| formula | symmetry | case | method | remark | result | experiment |
|---|---|---|---|---|---|---|
| V3GaN | Cmcm, no. 63 | - | HSE06 | - | volume 11.6 Å³/atom | - |
| Co2RuSi2 | I4/mmm | +2% biaxial strain in the (001) plane, other dimensions held | r2SCAN+rVV10 | - | density of states within about 0.2 eV of the Fermi level 0.547 states/eV per atom; spin polarisation near the Fermi level -63.11 %; largest spin moment on one atom 1.395 μB | - |
| Ta3TiW4 | Cmmm, no. 65 | - | LDA | doubtful: it includes the strain energy of another functional's geometry | energy of formation -0.04 eV/atom | - |
| Al5C3N | P63mc | +1% uniaxial strain along [11-20], other dimensions held | PBEsol | - | theoretical smallest direct gap 1.488 eV | - |
| Ba2ScBiO6 | R-3, no. 148 | - | r2SCAN | doubtful | hole mass (harmonic mean over directions) 1.190 m_e | - |
| SrRh2GeAs | Fmm2, no. 42 | - | LDA | - | density of states within about 0.4 eV of the Fermi level 0.591 states/eV per atom | - |
| MoIr2Cu | I4/mmm, no. 139 | - | HSE06 | - | energy of formation -0.15 eV/atom | - |
| CaAuO2 | C2/m, no. 12 | on the lattice of SrAuO2 | r2SCAN | - | mean distance to the nearest neighbour 2.182 Å; mean distance from the Ca site to its 6 nearest neighbours 2.577 Å | - |
| ZnN6 | P2_1/c, no. 14 | -1% biaxial strain in the (001) plane | r2SCAN+D3(BJ)-ATM | - | volume 13.4 Å³/atom | - |
| cristobalite-type GeO2 | P4_12_12, no. 92 | - | PBEsol | - | theoretical band gap 3.37 eV | GeO2 (rutile, P42/mnm): band gap = 4.68 eV (10 K, optical absorption) |
| Cu2CdSiS2Te2 | Fmm2 | at 2 GPa | r2SCAN | - | lowest optical phonon at the zone centre (negative if imaginary) 39.81 cm⁻¹ | - |
| In3Sn2 | P-3m1, no. 164 | - | HSE06 | without LO-TO splitting | top optical phonon 122 cm-1 | - |
| Cs2SnCl4I2 | I4/mmm | - | PBEsol+D3(BJ)-ATM | - | elastic constant C44 9.65 GPa; highest zone-centre vibration of the computed cell 281.9 cm⁻¹; Poisson's ratio (Hill average) 0.317; longitudinal speed of sound in a polycrystal 2.436 km/s; transverse speed of sound in a polycrystal 1.262 km/s; elastic Debye temperature 131.8 K | - |
| RbLiMgS2 | I-4m2, no. 119 | - | CAM-B3LYP | - | theoretical band gap 7.25 eV | - |
| zinc-blende ZnS | F-43m | +2% uniaxial strain along [001], other dimensions held | PBEsol+U+D3(BJ)-ATM | - | lowest optical phonon at the zone centre (negative if imaginary) 284.4 cm⁻¹; mean electronic relative permittivity 5.847; long-wavelength refractive index (mean over directions) 2.418; birefringence (extraordinary less ordinary index) 0.015 | unstrained ZnS (wurtzite, P63mc): size of the birefringence = 0.004 (single crystal, at 1400 nm); unstrained ZnS (zinc blende, F-43m): electronic permittivity = 5.1; unstrained ZnS (zincblende, F-43m): refractive index = 2.4 (300 K) |
| KLiGeF6 | P312, no. 149 | - | PBEsol | - | static permittivity 5.1 | - |